DFT results

RuCu3Al8 [C222], (010)-plane biaxial strain: +1.2% / r2SCAN meta-GGA (remark: doubtful) / strain energy Es 1.977 meV atom⁻¹
YI3 [P63/m], on the lattice of NpI3 / r2SCAN meta-GGA (remark: without LO-TO splitting) / maximum zone-center phonon frequency (no LO-TO splitting) 134 cm^-1
Ga7P2N2Sb3 [R3m] / DFT (PBEsol) / cell volume per atom 20.8 Å3/atom
CaAgTeCl [R-3m] / rev-vdW-DF2 / me* 0.25 m_e
VCr7 [P4/mmm] / HSE12 / calculated electronic band gap 0.00 eV
Zn4P2BrCl [I-4] / MACE-MPA-0 (machine-learned potential) / formation energy from the elements -0.53 eV atom⁻¹
GdPd2Si2 [I4/mmm], uniaxial strain ∥ [001]: -4.5%, transverse dimensions constant / HSE03 / net magnetic moment μ 1.41 μ_B/atom
Zr3CoBi [P21/m] / PET-OMat-S (machine-learned potential) / lowest zone-centre optic mode frequency (negative when imaginary) 56.42 cm^-1
Sr2LuInTe4 [P2/m], at 2 GPa / DFT (PBEsol) / cell volume per atom 31.5 Å3/atom
CO2 [P42/mnm], at 2 GPa / HSE06+D3 / length of lattice vector a 4.090 Å / c 4.609 Å / ρ 1.895 g cm⁻³ / average nearest-neighbor distance 1.161 Å / shortest center-to-vertex distance in the C coordination polyhedron 1.161 Å / longest C bond length in the first coordination shell 1.161 Å [experiment: CO2 (dry ice, Pa-3) at ambient pressure: density = 1560 kg/m³]
La2Ag2AlInGa4 [Pmm2] / DFT (PBEsol) / Debye temperature from elastic wave velocities 281.0 K
NbIr2Co [Amm2] / DFT (PBEsol) / DOS near EF (about ±0.2 eV) 0.621 states/eV per atom / energy relative to the Cmcm phase 17.50 meV atom⁻¹
Ba2SrIn3Si3H3 [R3] / MACE-MPA-0 (machine-learned potential) (remark: without LO-TO splitting) / maximum zone-center phonon frequency (no LO-TO splitting) 981 cm^-1
1T-WSe2 [P-3m1] / PET-OMAD-S (machine-learned potential) (remark: doubtful: it includes the strain energy of another functional's geometry) / formation energy from the elements -0.34 eV atom⁻¹ [experiment: WSe2 (P63/mmc): formation enthalpy = -185.3 kJ/mol (298 K)]
germanium diselenide (GeSe2) [I-42d], ε_biax = +2.4% in the (001) plane, all other strains zero / r2SCAN meta-GGA / me* 0.76 m_e
Li2MnCl4 [I-42m], ↑↑ spin arrangement / r2SCAN meta-GGA / highest spin moment of any atom 4.278 μB
TaMnCo2 [P4/mmm], spins 120° spiral / DFT (PBEsol) (remark: doubtful) / highest spin moment of any atom 1.616 μB / energy difference ΔE with respect to the FM-initialised solution 50.80 meV per Mn atom
ZrPt4S4Se6 [P3m1] / DFT-LDA (remark: doubtful: it includes the strain energy of another functional's geometry) / formation energy from the elements -0.68 eV atom⁻¹
K2AgF3 [P-3m1] / WC (remark: doubtful) / directionally averaged hole effective mass (harmonic mean) 8.059 m_e
Ca4RuO6 [R-3c], uniaxial strain ∥ [0001]: -2.4%, transverse dimensions constant / HSE06 hybrid DFT / highest spin moment of any atom 1.552 μB
AuSb3O6 [P2/m], at 10 GPa / WC (remark: doubtful) / directionally averaged hole effective mass (harmonic mean) 2.014 m_e
PtNiSi2 [Pm], (001)-plane biaxial strain: +0.8% / SevenNet-l3i5 (machine-learned potential) / strain energy Es 0.919 meV atom⁻¹ / average in-plane stress (σxx + σyy)/2 (tensile > 0) 1.353 GPa
PdPtLiZn [I4/mmm] / r2SCAN+SOC / formation energy from the elements -0.56 eV atom⁻¹
calcite-type iron borate [R-3c], uniaxially strained by +1% along [0001] / DFT (PBEsol) (remark: doubtful) / me* 1.72 m_e
HfTi2Ni4Sb4 [Ama2] / DFT (PBEsol) / cell volume per atom 18.4 Å3/atom
Ba3NbFe2S9 [P-3m1], under 0.5 GPa / OFR2 / net magnetic moment μ 0.52 μ_B/atom
purple plague (AuAl2), uniaxially strained by -2% along [110] / EAM (force field) / strain energy Es -9.684 meV atom⁻¹ / uniaxial stress (tension positive) 1.778 GPa
Sn4SO7 [R3], shear strain of +1.5% between the [0001] and [1-100] directions / r2SCANh / calculated minimum direct energy gap 1.677 eV
Cu6Hf2TaAs6 [P-31m], ε_biax = +3% in the (11-20) plane, all other strains zero / PET-OMAD-S (machine-learned potential) / strain energy Es 23.11 meV atom⁻¹ / average in-plane stress (σxx + σyy)/2 (tensile > 0) 6.977 GPa
rock-salt indium arsenide [Fm-3m], under 1 GPa / MS1 / cell volume per atom 22.6 Å3/atom [experiment: InAs (F-43m) at ambient pressure: volume = 27.79 Å³/atom (diffraction)]
p-chloranil (C6Cl4O2) / HSE06+D3 / calculated minimum direct energy gap 2.630 eV
NiSn8 [P-62m] / r2SCAN meta-GGA / DOS near EF (about ±0.2 eV) 0.426 states/eV per atom